Computed values

We ran LDA on As2CoLi2Mn (No. 115) (remark: doubtful) and found that its magnetic moment is 0.20 μB per atom.
We ran PBE on As4Co2Zr9 (No. 127) and found that its formation energy is -0.82 eV per atom.
When Al3PAs2 (Imm2) is calculated with revPBE, the theoretical band gap is 1.59 eV.
When CoFe2Ni (No. 10) is calculated with WC, the magnetic moment is 1.91 μB per atom.
When InS3Sb (No. 12) is calculated with PBE+D3(BJ), the volume is 25.2 Å³ per atom.
When FeMn6Ni7 (No. 123) (-3% biaxial strain parallel to (001)) is calculated with SevenNet-0 (machine-learned potential) (remark: doubtful: it relaxed to a cell whose proportions differ from the given one's by over 8%), the energy relative to the unstrained cell is 4.532 meV/atom and the mean in-plane stress, positive in tension is -2.027 GPa.
When ZnBi2SnO6 (R3) (+0.5% uniaxial strain along [11-20]) is calculated with PBEsol, the energy relative to the unstrained cell is 0.067 meV/atom and the uniaxial stress, positive in tension is 0.392 GPa.
When Pb6S3SeTe2 (C2/m) is calculated with PBEsol (remark: doubtful: it includes the strain energy of another functional's geometry), the formation energy is -0.46 eV per atom.
When HfO9Pb3Ti2 (No. 6) is calculated with PBE (remark: doubtful), the hole mass (harmonic mean over directions) is 0.543 m_e.
We ran PBE on InGaP2 (P3m1) (+3% biaxial strain in the (0001) plane) and found that its strain normal to the (0001) plane is -1.211 %.
We ran PBE on InGaAsBi (R3m) (remark: without LO-TO splitting) and found that its highest zone-center phonon is 218 cm⁻¹.
When InBN2 (P3m1) is calculated with LDA, the formation energy is -0.13 eV per atom.
When a nanosheet of ordered Sn0.5Ge0.5STe0.5Se0.5 (in-plane uniaxial ε = +1%, ⊥ shortest lattice translation) is calculated with PBE+rVV10L (remark: doubtful), the density of states within about 0.2 eV of the Fermi level is 0.230 states/eV per atom.
We ran PBEsol on Al2LaLuO6 (No. 155) and found that its hole mass (harmonic mean over directions) is 0.922 m_e.
When LaO12Sb5 (No. 166) (-2.4% biaxial strain parallel to (0001)) is calculated with PBEsol, the lattice constant a is 7.145 Å, the lattice constant c is 16.79 Å, the density is 6.309 g/cm³, the mean distance to the nearest neighbour is 2.011 Å, the shortest distance from O to its first shell of neighbours is 1.967 Å and the longest distance from O to its first shell of neighbours is 2.002 Å. In experiments on unstrained LaO12Sb5 (R-3m), a = 7.271, c = 16.467 Å (293 K, diffraction).
We ran PBEsol on SrFeCO2 (P4/mmm) (remark: doubtful: it includes the strain energy of another functional's geometry) and found that its formation energy is -0.97 eV per atom.
When ordered Mg0.4Zn0.6S0.8Se0.2 (No. 160) is calculated with PBEsol, the electron effective mass is 0.17 electron masses.
When Co3PdSi8 (No. 65) is calculated with SevenNet-l3i5 (machine-learned potential) (remark: without LO-TO splitting), the highest zone-center phonon is 380 cm⁻¹.
We ran r2SCAN+rVV10 on baria (BaO) (No. 129) and found that its theoretical band gap is 3.90 eV. As measured, BaO (Fm-3m) has a band gap of 4.2 eV (single crystal).
When a sheet of In3Ga5Se8 (+2% biaxial strain in its plane) is calculated with LDA, the theoretical band gap is 1.41 eV.
When zinc monoxide (ZnO) is calculated with revPBE, the volume is 12.7 Å³ per atom. In the lab, it shows a volume of 11.90 Å³/atom (298 K, diffraction).
We ran HSE06@PBE on hexagonal La2O3 (P-3m1) and found that its theoretical band gap is 5.79 eV. In the lab, it shows a band gap of 5.5 eV (optical edge).
When ZrWS4 (P-6m2) (+2% biaxial strain in the (0001) plane) is calculated with PBE+D3(BJ), the strain normal to the (0001) plane is -0.629 %.
When GaIn2P3 (No. 9) is calculated with PBE, the lowest optical phonon at the zone centre (negative if imaginary) is 55.49 cm⁻¹.